Within r2SCAN+SOC, the (110) surface of CuPt5 (space group P4/mmm, tetragonal) (3.9 Å thick film) is found to have a theoretical Eg of 0.0 eV. The (100) surface of FeCd4OSe4 (space group I-4, tetragonal) (13.6 Å thick film) was studied in HSE06 hybrid DFT (remark: doubtful), where its theoretical Eg equals 0.9 eV. Within HSE12, chalcopyrite CdSiSb2 is found to have a theoretical Eg of 1.1 eV. The (110) surface of Sc2HfIr3 (space group P4/mmm) (6.6 Å film) was studied in GGA-PBEsol, where its theoretical Eg equals 0.0 eV. Within vdW-DF, the (10-10) surface of Ag3Y3Si2Ge (space group P-62m, hexagonal) (6.0 Å thick film) is found to have a theoretical Eg of 0.0 eV. Within DFT-LDA, Sn4TiS8Se2 (space group C2/m, monoclinic) (remark: doubtful: the gap is so narrow that the bands may be crossed or inverted) is found to have a theoretical Eg of 0.1 eV. Sn8PtNi7 (space group P-3m1, trigonal) was studied in BEEF-vdW, where its theoretical Eg equals 0.0 eV. Within EV93, InCuAuTi (space group F-43m, cubic) is found to have a theoretical Eg of 0.0 eV. NiSn2F6 (space group P-3, trigonal) was studied in HISS, where its theoretical Eg equals 5.3 eV. The (100) surface of Zn2AuMg (space group I4/mmm, tetragonal) (10.1 Å thick film) was studied in HSE06 hybrid DFT, where its theoretical Eg equals 0.0 eV. Within PBEsol+U, PtNa2Se2 (space group Cmc21, orthorhombic) is found to have a theoretical Eg of 0.8 eV. In2GaPBi2 (space group F222) was studied in HSE06 hybrid DFT, where its theoretical Eg equals 0.0 eV. V3Ti5O16 (space group P1, triclinic) was studied in HSE06 hybrid DFT, where its theoretical Eg equals 2.3 eV. The (0001) surface of Ga3Ag3Mg (space group R-3, rhombohedral) (10.4 Å thick film) was studied in GGA-PBEsol, where its theoretical Eg equals 0.0 eV. Within HSE06 hybrid DFT, GeGa2Te4 (space group I-4) is found to have a theoretical Eg of 0.8 eV. GaInSe3 (space group Cmc21, orthorhombic) was studied in HSEsol, where its theoretical Eg equals 1.7 eV. RuPrGe (space group P4/nmm, tetragonal) was studied in PBEsol+DMFT (remark: 4f levels left out), where its theoretical Eg equals 0.0 eV. TiZrHf2Se8 (space group C2/m, monoclinic) was studied in rev-vdW-DF2 (remark: doubtful: the gap is so narrow that the bands may be crossed or inverted), where its theoretical Eg equals 0.1 eV. The (100) surface of β-WP2 (7.9 Å thick film) was studied in HSE06 hybrid DFT, where its theoretical Eg equals 0.0 eV. Measurements on bulk WP2 (Cmc21) find a band gap of 0 eV (a metal, no gap). Within GGA-PBEsol, PbTe2 (space group I4/mcm, tetragonal) is found to have a theoretical Eg of 0.0 eV. Within QSGW, Sc2Se2Te (space group Immm) is found to have a theoretical Eg of 1.6 eV. Within rev-vdW-DF2, the (010) surface of GaAuS2 (space group Cc, monoclinic) (4.2 Å thick film) is found to have a theoretical Eg of 1.6 eV. The (10-10) surface of Ti3Mo3Al2 (space group R32) (8.1 Å film) was studied in HISS, where its theoretical Eg equals 0.0 eV. The (101) surface of Nb5Ta4Hf (space group P4/mmm, tetragonal) (12.9 Å thick film) was studied in HISS, where its theoretical Eg equals 0.0 eV. Within HSE06 hybrid DFT, PdCoY4 (space group C2/c, monoclinic) is found to have a theoretical Eg of 0.0 eV. Within DFT-LDA, the (101) surface of CuNiMg4 (space group P4/mcc, tetragonal) (8.0 Å thick film) is found to have a theoretical Eg of 0.0 eV. The (100) surface of Y2RhNiAl (space group Imm2) (6.2 Å film) was studied in r2SCAN+rVV10, where its theoretical Eg equals 0.0 eV. Within HSE06 hybrid DFT, Mo2O2Br3Cl5 (space group P1, triclinic) is found to have a theoretical Eg of 1.5 eV. Within HISS+SOC, the (11-20) surface of GaCs3F6 (space group R-3, rhombohedral) (13.4 Å thick film) is found to have a theoretical Eg of 7.9 eV. Within HSE06 hybrid DFT, the (110) surface of Ti4Co5Ag (space group P4/mmm) (6.3 Å film) is found to have a theoretical Eg of 0.0 eV. The (010) surface of Al2Cu4Ni (space group Cm, monoclinic) (5.4 Å thick film) was studied in HSE06 hybrid DFT, where its theoretical Eg equals 0.0 eV. Within vdW-DF-cx, the (101) surface of Ru2LaP2 (space group I4/mmm, tetragonal) (11.3 Å thick film) is found to have a theoretical Eg of 0.0 eV. Experimentally, bulk Ru2LaP2 (I4/mmm) has a band gap of 0 eV (a metal, no gap).